1T-PdSe2 in P-3m1, at 20 GPa | r²SCAN | volume per atom: 16.8 Å^3/atom [experimental value: PdSe2 (Pbca) at ambient pressure: volume = 21.20 Å³/atom (diffraction)]